Computed values

compound & space group & case & theory & remark & result & experimental value \\
\hline
InGaZnO$_{4}$ in the amorphous phase & - & metal atom (of those within 4 Å) whose 1s level changes most at an O vacancy (charge +2) & LAK ΔSCF on r²SCAN geometries & not checked against measurements; a learned potential made the glass; some sites include a lasting rearrangement of the glass & In 3d XPS BE shift variability between sites where the probed atom is In (1 SD, n = 24) 0.25 eV; Zn 2p XPS BE shift variability between sites where the probed atom is Zn (1 SD, n = 36) 0.45 eV & - \\
4H-SiC & - & Ge$_\text{Si}$–Vac$_\text{Si}$ pair, h-site Si next to h-site Si, N↑ − N↓ equivalent to 3 μB with defect charge -1 and 2 μB with defect charge -2, not the ground-state form but a metastable one at charge -2 & DFT-HSE06 & the spin is unsure; the pair isn't bound at some charges; such values missed their lab check & Franck–Condon shift d$_{FC}$ in charge state -1, from the geometry of charge state -2 0.35 eV; mean number of phonons emitted (Huang–Rhys factor) on relaxing in charge state -1 from the charge -2 geometry 5.2; ħω_eff, charge state q = -1, along the -1/-2 configuration coordinate 58 meV; Franck–Condon shift d$_{FC}$ in charge state -2, from the geometry of charge state -1 0.35 eV; mean number of phonons emitted (Huang–Rhys factor) on relaxing in charge state -2 from the charge -1 geometry 5.0; ħω_eff, charge state q = -2, along the -1/-2 configuration coordinate 61 meV & - \\
α-cristobalite SiO2(101) with 4.9 single silanols per nm² & - & band of the antisymmetric C-H stretch of CH3 bonded to Si (6 modes per cell) at the reacting site before the step O-SiMe3* + SiH2(NEt2)2 → O-SiH2(NEt2)* + SiMe3(NEt2) (earlier: SiMe3(NMe2) binds at O-H and loses NMe2 as HNMe2), 1.6 nm² cell & rev-vdW-DF2 & not checked against measurements & infrared intensity I$_{⊥}$ (per cell, field perpendicular to the surface plane) 14 km/mol & - \\
amorphous ternary oxide containing indium and gallium in a mole ratio of 1 to 5 & - & Ga atom (bonded to 5 O; 3.82 Å from the defect) at an O vacancy (charge 0; the missing O was bonded to 3 Ga; nearest metals Ga at 1.5 Å, Ga at 1.7 Å, Ga at 1.9 Å, Ga at 3.6 Å and Ga at 3.6 Å) & DFT-r2SCAN & such values missed their lab check; a learned potential made the glass & ⁷¹Ga NMR quadrupolar coupling parameter C_Q -19.0 MHz; EFG tensor asymmetry 0.27 & - \\
amorphous ternary oxide containing indium and zinc in a mole ratio of 1 to 3 & - & O atom (bonded to 2 In and 2 Zn; 3.76 Å from the defect) at interstitial H (charge +1; as a hydroxyl; nearest metals Zn at 2.4 Å, Zn at 2.5 Å, In at 2.6 Å, In at 2.7 Å and In at 2.7 Å) & LAK on r²SCAN geometries & such values missed their lab check; a learned potential made the glass & ¹⁷O quadrupole coupling C_Q (eQV_zz/h) 2.41 MHz & - \\
gaseous AlCl3(NH3) & - & name: amminetrichloroaluminium & binary-encounter-Bethe (BEB) theory on G0W0 levels//ωB97X-D3(BJ) & not checked against measurements & 12 eV total electron ionisation (EI) cross-section 0.189 Å²; 15 eV total electron ionisation (EI) cross-section 2.49 Å²; 20 eV total electron ionisation (EI) cross-section 6.34 Å²; 30 eV total electron ionisation (EI) cross-section 11.6 Å²; 50 eV total electron ionisation (EI) cross-section 15.5 Å²; 70 eV total electron ionisation (EI) cross-section 16.1 Å² & - \\
HfZrO4 & Pc & Ti on Hf's site, net spin 1 μB at charge -1 and 2 μB at charge -2 & HSE06 + one-dimensional multiphonon theory & such values missed their lab check badly, and real capture can be far faster & electron capture cross-section σ$_{n}$ at 300 K via direct multiphonon emission, defect charge q = -1 before capture 3.1e-17 cm²; electron capture cross-section σ$_{n}$ at 150 K via direct multiphonon emission, defect charge q = -1 before capture 8.8e-18 cm²; electron capture cross-section σ$_{n}$ at 450 K via direct multiphonon emission, defect charge q = -1 before capture 5.3e-17 cm²; nonradiative electron capture coefficient at 300 K, direct multiphonon emission, for a center initially in charge state -1 2.7e-10 cm³/s; E$_{a}$ of the electron capture cross section around 300 K, defect initially in charge state -1 0.04 eV & - \\
monoclinic Ga$_{2}$O$_{3}$ & - & Cl$_\text{O}$–N$_\text{O}$ pair, charge +1, spin 1/2, on the O site with 3 Ga at a mean 1.91 Å and the O site with 3 Ga at a mean 1.87 Å, about C1 symmetry, nucleus: Ga with 1 N at 1.93 Å, 4 O at 1.93 to 2.12 Å and 1 Cl at 2.41 Å, 1.93 Å from the atom with the most spin & PBEsol on HSE06 geometries & - & nuclear quadrupole coupling constant (NQCC) of gallium-69 -29.3 MHz; site spin magnetisation (Voronoi-cell integration) -0.003 electrons & - \\
Mo(110) with a (2×1) half-layer of O in threefold hollows & - & band of the symmetric Mo-O stretch of OH bonded to three Mo (one mode per cell) at the reacting site after the step H2O → OH* + H* (H2O dissociates at a bond to H), simulation cell of 1.1 nm² & rev-vdW-DF2 & such values missed their lab check in r2SCAN+rVV10; the product may have lower forms & harmonic frequency 487 1/cm & - \\
Si & - & S$_\text{Si}$–Sn$_\text{Si}$ pair, charge +1, spin 1/2, about C3v symmetry, nucleus: Si with 4 Si at 2.36 Å, 5.85 Å from the atom with the most spin, mean of 3 alike & r²SCAN on HSE06 geometries & probably depends on the cell's size & site spin magnetisation (Voronoi-cell integration) 0.005 electrons & - \\
one Zr atom on free-standing monolayer 1H-WS2 with two neighbouring empty S columns & - & where it lands & r²SCAN+rVV10 & this method missed its lab check & vertical distance from the sheet midplane 1.98 Å & - \\
YMg2Cu9 & P63/mmc & - & DFT-r2SCAN & - & cell length a 4.963 Å; c 16.021 Å & a = 5, c = 16.19 Å (hexagonal, ordered CeNi3-derived, 300 K, powder x-ray diffraction) \\
aqueous oxidation of the Si-B bond of Si(OH)3-BH3⁻ (a cluster model of boron-doped silicon) by HO2⁻ & - & 3 additional explicit water molecules, 1 M etchant, single-step oxidation & ωB97M-V/SMD//B3LYP-D4 & this method missed its lab check; continuum solvation is poor at so high a charge & gas-phase ΔE$_{el}$ part of the activation Gibbs energy at 25 °C 244.3 kJ mol⁻¹; continuum solvation component of the Gibbs free energy barrier at 25 °C -216.7 kJ mol⁻¹; zero-point vibrational energy (ZPVE) contribution to the Gibbs energy of activation at 25 °C 6.8 kJ mol⁻¹; thermal enthalpy contribution to the Gibbs free energy of activation at 25 °C 0.7 kJ mol⁻¹; contribution of the entropy of activation to ΔG‡ at 25 °C (−TΔS‡) 49.4 kJ mol⁻¹ & - \\
substitutional Pd at the Mo site 0.6 Å below the Si-terminated Mo$_{3}$Si(110) surface & - & - & RPBE on rescaled rev-vdW-DF2 geometries & the same calculation in rev-vdW-DF2 missed its lab check on pure metals & substitution energy of Pd for Mo relative to bulk Pd and bulk Mo -0.14 eV; impurity segregation energy, E(this site) − E(same site type 4.1 Å deep) -1.41 eV & - \\
hafnon (HfSiO$_{4}$) & - & Re$_\text{Hf}$, Δμ$_{i}$ = 0 for all elements, relative to the elemental phases & DFT-HSE06 & a hybrid suits this metal reservoir poorly; not checked against measurements & ΔH$_{f}$ (E$_{F}$ = E$_{VBM}$ + E$_{g}$/2) 9.45 eV; lowest-formation-energy charge state at midgap 0.00 e; energy of formation for net charge +3 with the electron chemical potential at the VBM 3.51 eV; energy of formation for net charge +2 with the electron chemical potential at the VBM 4.29 eV; energy of formation for net charge +1 with the electron chemical potential at the VBM 6.33 eV; energy of formation for net charge 0 with the electron chemical potential at the VBM 9.45 eV & - \\
first transition state in the aqueous cleavage of the Si-O bond of Si(OH)3-OH by HF & - & 6 further explicit waters, etchant at 1 mol/L, associative path; at this point: Si-F forms & B3LYP-D4/C-PCM & - & Si-O bond distance (bond to the leaving group) 1.654 Å; magnitude of the imaginary vibrational frequency 175 1/cm; silicon–fluorine separation along the forming bond 2.305 Å; ∠(incoming group···central atom–leaving group) 79 degrees & - \\